Simulation summary

Within PET-OMat-S (machine-learned potential), B2 AuCd is found to have a volume of 20 Å³/atom. Experiment gives it a volume of 18.30 Å³/atom (diffraction).